Simulation summary

## CaRh2Si2 (I4/mmm, #139)
r2SCAN+rVV10 results
average volume per atom: 16.5 Å³ per atom

## bismuth thiochloride (P21/m, #11)
a fit to the RPA's screening (on r2SCAN's bands) results
range-separation parameter: 1.21 Å⁻¹

## Ca3AsN (Pm-3m, #221)
r2SCAN+rVV10 results
computed VBM–CBM gap: 1.04 eV

## CrAl6 (Cmcm)
r²SCAN results
crystallographic density Dx: 3.23 g/cc
decomposition energy (negative if stable): 80 meV per atom
E_coh per atom: 3.61 eV per atom
N(EF): 0.40 per eV per atom

## LuPt (Cmcm), (010) surface
PBE results
E_vac − EF: 3.26 eV

## Ti5Nb5Ge6 (P-6, #174)
r²SCAN results
remark: the magnetic order is undecided
net magnetization: 0.00 μB/atom

## LiGaP2S6 (P312, #149), (0001)-oriented surface
HSE06, with the vacuum from r2SCAN+rVV10 results
ionization energy (HSE06): 6.88 eV
electron affinity χ calculated with HSE06: 4.42 eV

## Ni2Np3B2N3 (I4/mmm, #139)
r²SCAN results
max. atomic moment: 3.04 μ_B
saturation magnetization: 1.04 T
unsigned degree of spin polarisation at EF: 25 %
energy of the lowest non-ferromagnetic order relative to the ferromagnetic state: 14 meV per magnetic atom

## IrGaSn (F-43m)
r²SCAN results
average volume per atom: 19.2 Å³ per atom

## La2GeI2 (R-3m, #166)
r2SCAN+rVV10 results
net magnetization: 0.00 μB/atom

## Zn2GeSe4 (I-4, #82)
r2SCAN+rVV10 results
average volume per atom: 23.4 Å³ per atom

## potassium tin trichloride (P212121, #19)
DD-RSH-CAM with spin-orbit coupling results
computed VBM–CBM gap: 5.25 eV

## sodium-doped SnSe with a dopant concentration of 10^19.03 cm⁻³, annealed at 250 °C after growth at 300 °C, an anion share of 1 and a hydrogen partial pressure of 10^−2 bar
Our DFT code (r2SCAN) results
remark: in holes, at the solubility limit
log10 of the doping limit in cm⁻³: 19.93

## SiNF (Pca21, #29)
DD-r2SCANH results
computed VBM–CBM gap: 9.32 eV

## Ag11Sb (Cmcm, #63)
r²SCAN results
net magnetization: 0.00 μB/atom

## orthorhombic calcium hafnium oxide
DD-r2SCANH with spin-orbit coupling results
DD-r2SCANH minimum direct gap minus fundamental gap: 0.00 eV

## SnSbTe (P3m1, #156)
r2SCAN+rVV10 results
formation energy from the elements: -0.17 eV per atom

## GaGe14VO32 (Cm, #8)
r2SCAN+rVV10 results
average volume per atom: 9.3 Å³ per atom

## K4CdBeO4 (I222, #23)
r²SCAN results
average volume per atom: 16.5 Å³ per atom

## LiGaGe (P63mc)
PBE results
crystallographic density Dx: 4.67 g/cc
decomposition energy (negative if stable): 9 meV per atom
E_coh per atom: 2.93 eV per atom
N(EF): 0.08 per eV per atom
experiment: density 4.84 g/cm³ (hexagonal, from lattice constants)

## LiIr (P63/mmc)
r2SCAN+rVV10 results
average volume per atom: 13.1 Å³ per atom
experiment: LiIr (P-6m2): volume 13.36 Å³/atom (diffraction)

## crystal of ZnSe grown at anion share 0.9 and a temperature of 1000 °C, with lithium doping of 10^16.12 per cm³
VASP (PBEsol with hybrid band edges) results
decimal logarithm of the hole number density per cubic centimetre: 16.33
log10 of the compensating charge density in cm⁻³: 15.34
dopant chemical potential relative to saturation: -1.21 eV

## ZnGaON (P3m1, #156)
HSE06 results
formation energy from the elements: -1.06 eV per atom

## TiRe4OsN2 (R-3m, #166), (0001)-oriented surface
r²SCAN results
E_vac − EF: 3.97 eV